First-principles data

PBEsol predicts that La2MgO4 in No. 139 (shear strain of +1.5% between the [110] and [001] directions) (remark: doubtful) has a harmonic average of the effective mass of holes over crystal directions of 1.719 m_0.
PET-OMat-S (machine-learned potential) gives Al4Co6HfTa in No. 25 a Hill-averaged shear modulus G_H of 66.49 GPa and a VRH-averaged elastic modulus E of 176.0 GPa.
PBE gives HfO8Ti2Zr in No. 25 (remark: doubtful: it includes the strain energy of another functional's geometry) an E_f of -3.1 eV atom⁻¹.
r²SCAN predicts that CdGa2O6Sn in No. 187 has a volumetric mass density of 6.079 g/cm3, an average nearest-neighbor distance ⟨d_NN⟩ of 2.015 angstrom, a lattice constant a of 3.421 angstrom, a c lattice constant of 12.57 angstrom and a mean Ga-site bond distance (CN = 6) of 2.179 angstrom.
MACE-MPA-0 (machine-learned potential) predicts that BiLaReSb in No. 139 has a min. optical phonon freq. at Γ (imag. as negative) of -85.85 cm-1.
PBE+D3 predicts that chalcopyrite AgGaS2 in No. 122 has a mean atomic volume of 21 A^3/atom. When AgGaS2 (I-42d) is measured, the volume is 21.15 Å³/atom (diffraction).
PET-OMat-S (machine-learned potential) gives AlIn2N7Sc4 in No. 160 a Hill-averaged shear modulus G_H of 112.5 GPa, a VRH-averaged elastic modulus E of 281.6 GPa, an elastic stiffness c11 of 361.6 GPa, an elastic stiffness c12 of 117.4 GPa, an elastic stiffness c13 of 90.42 GPa and an elastic stiffness c33 of 377.7 GPa.
r²SCAN predicts that D022 TaAl3 in I4/mmm has a density of states within about 0.2 eV of the Fermi energy of 0.134 states/eV per atom.
PBEsol predicts that LaO8Ta2Y in No. 3 (remark: doubtful: it includes the strain energy of another functional's geometry) has an E_f of -3.3 eV atom⁻¹.
PBE gives Al12As8PSb3 in No. 8 a mean atomic volume of 25 A^3/atom.
r²SCAN+rVV10 gives Ga2Ge2Te5 in No. 164 a density of states within about 0.2 eV of the Fermi energy of 0.320 states/eV per atom.
LDA predicts that CaMnO2S in No. 123 has a density of states within about 0.4 eV of the Fermi energy of 0.311 states/eV per atom and a maximum site-projected spin moment of 2.175 μB.
PBEsol gives Al4N5Y in No. 12 a v_t (polycrystal) of 5.305 km/s and an elastic-constant Debye temperature T_D of 819.9 K.
PBEsol gives O2Rh in No. 225 (remark: doubtful) an E_f of -0.7 eV atom⁻¹. In experiments on O2Rh (P42/mnm), the formation enthalpy is -245 kJ/mol (extrapolated from measurements at 850 to 1,050 K, at 298 K, from a solid-state electrochemical cell's emf).
HSE03 predicts that a 2D sheet of GeSb4SnTe8 has a computed band gap of 0.7 eV.
r²SCAN predicts that zinc-blende GaP in F-43m has a computed minimum vertical band gap of 2.281 eV. When it is measured, the smallest direct gap is 2.78 eV (zincblende, 300 K, at zone centre).
PBEsol predicts that GeSi3Ti3Zr in No. 6 (+0.8% equibiaxial strain in (001)) has a mean atomic volume of 16 A^3/atom.
optB88-vdW gives tetragonal O3W in No. 129 a B_0 of 168 GPa. As measured, O3W (P21/c) has a bulk modulus of 27 GPa.
r²SCAN gives Ge2Si4W3 in No. 8 (+1.5% equibiaxial strain in (001)) a lattice constant a of 8.695 angstrom, a cell parameter along the b axis of 3.298 angstrom, a c lattice constant of 9.720 angstrom, a volumetric mass density of 10.45 g/cm3, an average nearest-neighbor distance ⟨d_NN⟩ of 2.622 angstrom and a shortest Ge–neighbor distance in the first coordination shell of 2.618 angstrom.
PBEsol gives BaPO3 in I4/mmm a mean atomic volume of 13 A^3/atom.
PBE predicts that HfN5Zr4 in No. 12 has a density of states within about 0.2 eV of the Fermi energy of 0.342 states/eV per atom.
rigid-ion Morse (force field) predicts that O3SrZr in No. 99 (under 5 GPa) (remark: doubtful) has a mean atomic volume of 14 A^3/atom. When O3SrZr (Pnma) at ambient pressure is measured, the volume is 13.79 Å³/atom (diffraction).
PBEsol gives GeSi in No. 53 (-3% equibiaxial strain in (001)) a min. optical phonon freq. at Γ (imag. as negative) of 64.23 cm-1.
PBE+D3(BJ) gives P2Pd3S8 in No. 164 (remark: without LO-TO splitting) a top zone-centre optical mode of 701 cm-1. Experiment gives P2Pd3S8 (P-3m1) a highest zone-centre phonon of 720 cm⁻¹ (Raman).